When Ga5AlN6 in Cm ((100)-plane biaxial strain: +4.5%) is calculated with PBE, the lattice constant a is 16.25 Å, the lattice constant b is 3.347 Å, the lattice constant c is 5.445 Å, the density is 5.155 g/cm³, the mean distance to the nearest neighbour is 1.968 Å and the shortest distance from Al to its first shell of neighbours is 1.915 Å.
We ran r²SCAN on GeBi2S2Te2 in Cm (under 4 GPa) (remark: doubtful) and found that its lattice constant a is 12.79 Å.
When Pd2GeSi in Pmn21 (uniaxially strained by +0.75% along [001]) is calculated with PBEsol, the lattice constant a is 3.451 Å, the lattice constant b is 5.692 Å, the lattice constant c is 6.202 Å, the density is 8.549 g/cm³, the mean distance to the nearest neighbour is 2.464 Å and the shortest distance from Si to its first shell of neighbours is 2.427 Å.
We ran LDA on SrCaVO4 in I4mm and found that its lattice constant a is 3.707 Å, its lattice constant c is 12.11 Å, its density is 4.844 g/cm³, its mean distance to the nearest neighbour is 2.018 Å, its shortest distance from Sr to its first shell of neighbours is 2.339 Å and its longest distance from Sr to its first shell of neighbours is 2.630 Å.
When W4MoN5 in Cm (under 12 GPa) is calculated with r²SCAN, the lattice constant a is 12.47 Å, the lattice constant b is 2.829 Å, the lattice constant c is 5.685 Å, the density is 15.05 g/cm³, the mean distance to the nearest neighbour is 2.152 Å and the shortest distance from W to its first shell of neighbours is 2.129 Å.
We ran r²SCAN on NaBaTiBiO6 in F-43m (under 12 GPa) and found that its lattice constant a is 7.918 Å, its density is 6.867 g/cm³, its mean distance to the nearest neighbour is 2.107 Å, its shortest distance from Na to its first shell of neighbours is 2.800 Å, its longest distance from Na to its first shell of neighbours is 2.800 Å and its change in volume is -6.440 %.
When a 2D slab of molybdenum trioxide (uniaxial ΔL/L_0 = -1% along the in-plane direction orthogonal to a shortest lattice vector) is calculated with PBE, the lattice constant a is 3.684 Å, the lattice constant b is 3.890 Å, the mean distance to the nearest neighbour is 1.767 Å, the height between the outermost atoms is 6.409 Å, the shortest distance from Mo to its first shell of neighbours is 1.680 Å and the longest distance from Mo to its first shell of neighbours is 2.152 Å.
When Mn2AgAl in P4/mmm ((001)-layered antiferromagnetic order) is calculated with LDA, the lattice constant a is 2.720 Å, the density is 7.686 g/cm³ and the mean distance to the nearest neighbour is 2.581 Å.
When NdAu2Si2 in I4/mmm is calculated with PBEsol (remark: not the ground state), the lattice constant a is 4.266 Å, the lattice constant c is 10.19 Å, the density is 10.64 g/cm³ and the mean distance to the nearest neighbour is 2.593 Å. When it is measured, a = 4.276 Å (ThCr2Si2 type, X-ray powder diffraction).
When GaAl3N4 in Cm ((001)-plane biaxial strain: -0.75%) is calculated with PBEsol, the lattice constant a is 11.36 Å, the lattice constant b is 3.107 Å, the lattice constant c is 5.429 Å, the density is 4.053 g/cm³, the mean distance to the nearest neighbour is 1.891 Å and the shortest distance from N to its first shell of neighbours is 1.878 Å.
When W4Mo3 in Fmm2 ((001)-plane biaxial strain: -1%) is calculated with PBEsol, the lattice constant a is 3.114 Å, the lattice constant b is 4.406 Å, the lattice constant c is 31.42 Å, the density is 15.77 g/cm³, the mean distance to the nearest neighbour is 2.698 Å and the shortest distance from Mo to its first shell of neighbours is 2.698 Å.
We ran PBE on rock-salt europium sulfide and found that its lattice constant a is 5.835 Å, its density is 6.152 g/cm³, its mean distance to the nearest neighbour is 2.918 Å, its shortest distance from Eu to its first shell of neighbours is 2.918 Å and its longest distance from Eu to its first shell of neighbours is 2.918 Å. Measurements on EuS (Fm-3m) find a = 5.968 Å (fcc, 298 K) and a density of 5.75 g/cm³ (cubic).
We ran PBE on Ti2AgCu in P4mm ((001)-plane biaxial strain: -0.75%) and found that its lattice constant a is 3.171 Å, its lattice constant c is 6.268 Å, its density is 7.038 g/cm³, its mean distance to the nearest neighbour is 2.698 Å, its shortest distance from Ti to its first shell of neighbours is 2.639 Å and its longest distance from Ti to its first shell of neighbours is 3.344 Å.
We ran PBEsol on Ni4B3 in Pnma (-0.8% biaxial strain in the (010) plane) and found that its lattice constant a is 11.72 Å, its lattice constant b is 3.008 Å, its lattice constant c is 6.440 Å, its density is 7.821 g/cm³, its mean distance to the nearest neighbour is 1.978 Å and its shortest distance from B to its first shell of neighbours is 1.790 Å. As measured, Ni4B3 (Pnma) has a = 11.954, b = 2.982, c = 6.568 Å (diffraction, on the paper's own axes). As measured, unstrained Ni4B3 (o-Ni4B3, orthorhombic, Pnma) has a density of 7.55 g/cm³.
When HfZr3N4 in R-3m (uniaxially strained by -2.25% along [0001]) is calculated with PBEsol, the lattice constant a is 3.228 Å, the lattice constant c is 30.81 Å, the density is 9.105 g/cm³, the mean distance to the nearest neighbour is 2.253 Å, the shortest distance from Hf to its first shell of neighbours is 2.234 Å and the longest distance from Hf to its first shell of neighbours is 2.234 Å.
We ran PBE on In4S5Se in C2 ((010)-plane biaxial strain: +1.6%) and found that its lattice constant a is 11.84 Å, its lattice constant b is 6.585 Å, its lattice constant c is 7.319 Å, its density is 4.877 g/cm³, its mean distance to the nearest neighbour is 2.601 Å and its shortest distance from Se to its first shell of neighbours is 2.745 Å.
When nickel phosphorus trisulfide in C2/m ((001)-plane biaxial strain: +1%) is calculated with PBE+D3(BJ), the lattice constant a is 5.805 Å, the lattice constant b is 10.06 Å, the lattice constant c is 6.428 Å, the density is 3.446 g/cm³, the mean distance to the nearest neighbour is 2.120 Å and the shortest distance from P to its first shell of neighbours is 2.045 Å. In the lab, NiPS3 (C2/m) shows a = 5.81 Å (on the paper's own axes).
We ran r²SCAN on CuZn2GaSe4 in R3m ((0001)-plane biaxial strain: +2%) and found that its lattice constant a is 4.096 Å, its lattice constant c is 38.54 Å, its density is 5.160 g/cm³, its mean distance to the nearest neighbour is 2.421 Å, its shortest distance from Se to its first shell of neighbours is 2.380 Å and its longest distance from Se to its first shell of neighbours is 2.653 Å.
We ran PBE+U on BaTa2V2O11 in R-3m and found that its lattice constant a is 5.626 Å and its lattice constant c is 28.51 Å.
When PbSn in P4/mmm is calculated with r²SCAN, the lattice constant a is 3.158 Å, the lattice constant c is 6.214 Å, the density is 8.733 g/cm³, the mean distance to the nearest neighbour is 3.107 Å and the shortest distance from Pb to another atom is 3.107 Å.
When HfVO4 in Cmmm is calculated with PBE, the lattice constant a is 6.574 Å, the lattice constant b is 6.659 Å, the lattice constant c is 3.121 Å, the density is 7.134 g/cm³, the mean distance to the nearest neighbour is 1.971 Å and the shortest distance from Hf to its first shell of neighbours is 2.071 Å.
We ran PBEsol on In5Ga2PAs6 in R3m ((0001)-plane biaxial strain: +1.5%) and found that its lattice constant a is 4.263 Å, its lattice constant c is 71.54 Å, its density is 5.282 g/cm³, its mean distance to the nearest neighbour is 2.558 Å, its shortest distance from As to its first shell of neighbours is 2.455 Å and its longest distance from As to its first shell of neighbours is 2.642 Å.
We ran LDA on CuAu-ordered AlGaAs2 in P-4m2 and found that its lattice constant a is 3.974 Å, its lattice constant c is 5.612 Å, its density is 4.620 g/cm³ and its mean distance to the nearest neighbour is 2.432 Å.
We ran PBE on Li6In5Al in P3m1 (under 5 GPa) and found that its lattice constant a is 4.646 Å, its lattice constant c is 11.31 Å, its density is 5.051 g/cm³, its mean distance to the nearest neighbour is 2.782 Å, its shortest distance from In to its first shell of neighbours is 2.739 Å and its longest distance from In to its first shell of neighbours is 3.363 Å.
When bismuth tellurochloride in P63mc ((0001)-plane biaxial strain: +3%) is calculated with PBE+D3(BJ), the lattice constant a is 4.371 Å, the lattice constant c is 11.98 Å, the density is 6.233 g/cm³, the mean distance to the nearest neighbour is 3.008 Å, the shortest distance from Cl to its first shell of neighbours is 2.990 Å and the longest distance from Cl to its first shell of neighbours is 2.990 Å. As measured, unstrained BiTeCl (P63mc) has a = 4.241 Å.
When ScBi4Mn3O12 in C2 is calculated with PBE+U, the lattice constant a is 9.702 Å, the lattice constant b is 5.788 Å, the lattice constant c is 9.954 Å and the β of the conventional cell is 109.3 °.
When NiCu2Zn in P4/mmm is calculated with LDA, the lattice constant a is 3.493 Å, the lattice constant c is 3.597 Å, the density is 9.501 g/cm³ and the mean distance to the nearest neighbour is 2.470 Å. In experiments on it, a = 3.635, c = 3.635 Å (diffraction).
We ran LDA on HfMoCN in P3m1 and found that its lattice constant a is 2.953 Å, its lattice constant c is 5.699 Å, its density is 11.59 g/cm³ and its mean distance to the nearest neighbour is 2.186 Å.
When AlBP2 in P3m1 is calculated with PBE+D3(BJ), the lattice constant a is 3.263 Å, the lattice constant c is 18.23 Å, the density is 2.955 g/cm³ and the mean distance to the nearest neighbour is 2.116 Å.
When Hf3ZrCN3 in Pmm2 ((001)-plane biaxial strain: -2%) is calculated with PBEsol, the lattice constant a is 3.146 Å, the lattice constant b is 4.436 Å, the lattice constant c is 6.514 Å, the density is 12.44 g/cm³, the mean distance to the nearest neighbour is 2.218 Å and the shortest distance from Zr to its first shell of neighbours is 2.218 Å.
We ran PBE on PdNiGe2 in Pmn21 and found that its lattice constant a is 3.553 Å, its lattice constant b is 5.627 Å, its lattice constant c is 6.092 Å, its density is 8.464 g/cm³, its mean distance to the nearest neighbour is 2.438 Å and its shortest distance from Ge to its first shell of neighbours is 2.429 Å.
When BaSrHf2O6 in P4/mmm is calculated with PBEsol, the lattice constant a is 5.828 Å, the lattice constant c is 4.119 Å, the density is 8.047 g/cm³ and the mean distance to the nearest neighbour is 2.229 Å.